Simulation summary

SnPbSSe (space group Amm2, No. 38)
functional: DFT-PBEsol
atomic volume: 25.4 Å^3/atom

ordered Ga0.4Al0.6Sb (space group I-4m2, No. 119)
functional: MACE-MPA-0 (machine-learned potential)
atomic volume: 29.8 Å^3/atom

Mn2NiSe4 (space group Fd-3m, No. 227), +1.5% [001] uniaxial strain
functional: SevenNet-0 (machine-learned potential)
atomic volume: 18.1 Å^3/atom

ordered Sn0.5Si0.5O2 (space group Cmmm, No. 65)
functional: SevenNet-0+D3(BJ) (machine-learned potential)
atomic volume: 10.1 Å^3/atom

MgBe3 (space group P-6m2, No. 187)
functional: DFT-PBEsol
atomic volume: 11.5 Å^3/atom

tungsten
functional: vdW-DF-cx
atomic volume: 15.7 Å^3/atom
observed: volume = 15.85 Å³/atom (298 K, diffraction)

magnesium orthosilicate (space group I4/mmm, No. 139), P = 2.5 GPa
functional: PBE+D3(BJ)
atomic volume: 9.0 Å^3/atom
observed: Mg2SiO4 (Pnma) at ambient pressure: volume = 10.34 Å³/atom (diffraction)

AlCl3 (space group C2/m)
functional: r²SCAN+D3(BJ)-ATM
atomic volume: 22.4 Å^3/atom
observed: volume = 22.09 Å³/atom (diffraction)

Al4P2AsSb (space group Pmm2, No. 25)
functional: SevenNet-l3i5 (machine-learned potential)
atomic volume: 23.6 Å^3/atom

Mn2Ba2OSe2F2 (space group I4/mmm, No. 139), ferromagnetic (101) sheets with alternating magnetization
functional: DFT-PBEsol
atomic volume: 19.1 Å^3/atom

ordered InP0.4As0.6 (space group Imm2, No. 44)
functional: WC
atomic volume: 27.6 Å^3/atom

W2NbC3 (space group P-6m2, No. 187), P3m1 configuration, 33% heteroatomic pairs
functional: PET-OMat-S (machine-learned potential)
atomic volume: 12.6 Å^3/atom